Pt3Pd2Cu [P-3m1] / DFT (PBEsol) / bulk resistivity at room temperature 10 micro-ohm cm
TiRuCoGa [F-43m] / DFT (r2SCAN) / calculated bandgap energy 0.0 eV
Cd<sub>2</sub>OSe [Pnma] / hybrid DFT (HSE06) / calculated E<sub>g</sub>^dir 0.406 eV
cinnabar-type cadmium telluride, -1.2% biaxial strain parallel to (10-10) / hybrid DFT (HSE06) / calculated bandgap energy 1.0 eV; vs experiment: unstrained CdTe (cubic, F-43m): band gap 1.44 eV (direct)
LaYPtRh [Amm2] / DFT (PBEsol) / softest optical mode frequency at q = 0 (negative if unstable) 75.25 cm⁻¹ / electron-phonon coupling constant λ 0.303 / mean free path of electrons at 300 K 8.357 nm
Hg<sub>2</sub>Cd<sub>2</sub>SeTe<sub>3</sub> [Amm2] / DFT (r2SCAN) / mass density 6.682 g/cm^3 / mean NN distance 2.755 Å / lattice constant a 4.584 Å / lattice constant b 9.164 Å / c-axis lattice parameter 12.87 Å / avg. NN distance at the Hg site (4 neighbors) 2.808 Å
BaSrSbI [R3m] / optB88-vdW / calculated bandgap energy 1.4 eV
Li2HgSiSe4 [I-42m] / DFT (r2SCAN) / lattice constant a 5.771 Å / c-axis lattice parameter 11.53 Å / mass density 4.830 g/cm^3 / mean NN distance 2.394 Å / average distance between Li and its 4 nearest neighbours 2.522 Å
Cd<sub>5</sub>HgSe<sub>4</sub>Te<sub>2</sub> [P3m1], +1.5% strain applied along the [11-20] axis / DFT (r2SCAN) / volume per atom 31 A^3/atom
NbRe<sub>3</sub> [P4<sub>2</sub>/mmc] / DFT (PBEsol) / volume per atom 15 A^3/atom
Al2Se3 [Cc] / r2SCAN+rVV10 / volume per atom 25 A^3/atom; vs experiment: volume 24.63 Å³/atom (diffraction)
Ag4Al4S5O3 [P1] / hybrid DFT (HSE06) / highest Γ-point phonon frequency of the simulation cell 868.0 cm⁻¹ / enthalpy of mixing ΔH<sub>mix</sub> from the Pna21 end members AgAlO<sub>2</sub> and AgAlS<sub>2</sub> 19.22 meV/atom
PtNi<sub>4</sub> [I4/m] / WC / net magnetization 0.6 μB per atom
Ba<sub>2</sub>La<sub>2</sub>AgAuSe<sub>2</sub>Te<sub>4</sub> [Amm2] / DFT (PBEsol) / heat of formation -1.4 eV atom⁻¹
ZnTa2O6 [P42/mnm], +3% uniaxial strain along [001], other dimensions held / DFT (r2SCAN) / ⟨ε<sub>∞</sub>⟩ 5.134 / long-wavelength index of refraction (isotropic average) 2.266 / birefringence Δn (n<sub>e</sub> − n<sub>o</sub>) 0.087
Ni<sub>2</sub>CuIn [P4/mmm] / MACE-MPA-0 (machine-learned potential) / C<sub>44</sub> 98.94 GPa / Hill-averaged Poisson ratio 0.311 / longitudinal wave speed c<sub>L</sub> in a polycrystal 4.884 km/s / aggregate shear-wave velocity V<sub>S</sub> 2.558 km/s / Debye temperature from elastic constants 358.5 K
Hf<sub>2</sub>FeCoAl<sub>8</sub> [I4/mmm] / AM05 / heat of formation -0.3 eV atom⁻¹
V<sub>4</sub>Si<sub>3</sub>GeS<sub>4</sub> [I-42m] / rVV10 / K<sub>0</sub> 132 GPa
open-framework Si (Si24) [Cmcm], +1% biaxial strain in the (010) plane, other dimensions held / DFT-LDA (remark: without LO-TO splitting) / highest Γ-point phonon frequency 520 cm⁻¹; vs experiment: unstrained Si (diamond cubic, Fd-3m): highest zone-centre phonon 520 cm⁻¹ (single crystal, micro-Raman)
ordered CdS<sub>0.25</sub>Se<sub>0.75</sub> [R3m] / PET-OMat-S (machine-learned potential) / softest optical mode frequency at q = 0 (negative if unstable) 28.29 cm⁻¹
BaMgPt2Si [I-4m2] / DFT-LDA / heat of formation -0.8 eV atom⁻¹
MgCd<sub>3</sub>S<sub>3</sub>Se [P3m1], at a pressure of 1 GPa / DFT (r2SCAN) / softest optical mode frequency at q = 0 (negative if unstable) 31.41 cm⁻¹ / ⟨ε<sub>∞</sub>⟩ 5.136 / long-wavelength index of refraction (isotropic average) 2.266
Ga<sub>4</sub>As<sub>2</sub>BiP [I-4], +0.8% biaxial strain parallel to (110) / TPSS / calculated bandgap energy 0.0 eV
Zr6Ag3AlIn2 [Cmmm] / DFT (r2SCAN) / mass density 7.670 g/cm^3 / mean NN distance 3.018 Å / lattice constant a 4.400 Å / lattice constant b 13.20 Å / c-axis lattice parameter 8.408 Å / average distance between Al and its 12 nearest neighbours 3.070 Å
CdPSeTe<sub>2</sub> [C2/m] / r2SCAN+D3(BJ) / electron band mass 0.36 m0
Ti<sub>2</sub>PtAl<sub>3</sub> [P3m1] / BLYP / volume per atom 17 A^3/atom
Br₆Li₂RbSb [R-3, no. 148], ε_biax = +0.8% in the (0001) plane / DFT-LDA / calculated E<sub>g</sub>^dir 2.885 eV
Li2BeSi [F-43m] / DFT (PBEsol) / K<sub>0</sub> 67 GPa
K<sub>2</sub>TlVSe<sub>4</sub> [I-42m], at a pressure of 1.5 GPa / LMBJ / calculated E<sub>g</sub>^dir 1.630 eV
Ti6N2O [P-31m] / DFT (PBEsol) / DOS within ~0.2 eV of E<sub>F</sub> 0.922 states/eV per atom / C<sub>11</sub> 387.4 GPa / C<sub>12</sub> 77.94 GPa / C<sub>13</sub> 94.03 GPa / C<sub>33</sub> 395.0 GPa / C<sub>44</sub> 22.01 GPa
RhCuAl<sub>6</sub> [Cmmm] / DFT (r2SCAN) / electron-phonon coupling constant λ 0.456 / mean free path of electrons at 300 K 11.07 nm
RuGeSi [P-62m] / hybrid DFT (HSE06) / calculated bandgap energy 0.0 eV